DFT results

crystal; symmetry; system; experimental value; theory; remark; result
GaInLi2Se2Te2; #39; -; -; PET-OMAD-S+D3(BJ) (machine-learned potential); -; "polycrystalline transverse sound velocity 1.512 km/s; Debye temperature from elastic constants 170.2 K"
BaFMgP; #129; -; -; rev-vdW-DF2; -; cell volume per atom 22.1 Å³/atom
AlCa5Mg4; #123; -; -; r2SCAN meta-GGA; -; "a 3.901 Å; lattice parameter c 19.75 Å; mass density 1.794 g/cm³; average nearest-neighbor distance ⟨dNN⟩ 3.375 Å"
K2NaNF6; Fm-3m; -; -; GW (G0W0@PBE); -; calculated smallest valence-to-conduction band gap at the same k-point 5.854 eV
Mo5Ti3; #123; -; -; DFT (PBEsol); -; "electronic DOS in a window of about ±0.2 eV centered on the Fermi energy 1.038 states/eV per atom; Voigt–Reuss–Hill shear modulus 65.69 GPa; Young's modulus (Voigt–Reuss–Hill average) 177.9 GPa; elastic stiffness coefficient c11 356.9 GPa; elastic stiffness coefficient c12 124.0 GPa; elastic stiffness coefficient c13 138.1 GPa"
AlKTe2; #84; under biaxial strain of -1.5% in the (001) plane; -; HSE06 hybrid DFT; -; electron band mass 0.69 mₑ
TiTa; Pmmn; -; -; PET-OMat-S (machine-learned potential); -; bulk modulus B0 137 GPa
As5B4Sc; #82; -; -; GFN1-xTB (tight binding); -; "mh* (harmonic average over directions) 0.392 mₑ; Voigt–Reuss–Hill shear modulus 32.02 GPa; Young's modulus (Voigt–Reuss–Hill average) 89.41 GPa; elastic stiffness coefficient c11 164.1 GPa; elastic stiffness coefficient c12 133.4 GPa"
SSe3TaW; #164; pressurized to 2 GPa; -; SCAN+rVV10; -; electronic DOS in a window of about ±0.4 eV centered on the Fermi energy 0.317 states/eV per atom
FeNi4Pt; #65; under biaxial strain of +3% in the (100) plane; -; r2SCAN meta-GGA; -; cell volume per atom 12.0 Å³/atom
Pd3Ni3Ag2AuSn6; R3; -; -; PET-OMAD-S (machine-learned potential); -; cell volume per atom 17.7 Å³/atom
C4H7I2NS2; Cc; at 5 GPa; C4H7I2NS2 (Cc) at ambient pressure: volume 15.58 Å³/atom (293 K, diffraction); PBEsol+D3; -; cell volume per atom 11.5 Å³/atom
Pb4S4SeZn; #160; -; -; DFT (PBEsol); -; cell volume per atom 24.1 Å³/atom
Al4Ni5Ti3; #25; -; -; MACE-MPA-0 (machine-learned potential); "doubtful: it relaxed to a cell whose proportions differ from the given one's by over 8%; without LO-TO splitting"; highest phonon wavenumber at q = 0 (without LO–TO splitting) 405 cm⁻¹
ZrGa2-type Al2Ti; -; -; -; AM05; -; electronic DOS in a window of about ±0.2 eV centered on the Fermi energy 0.438 states/eV per atom
BrClCuO2Pb2; #107; -; -; r2SCAN meta-GGA; -; enthalpy of formation -1.12 eV atom⁻¹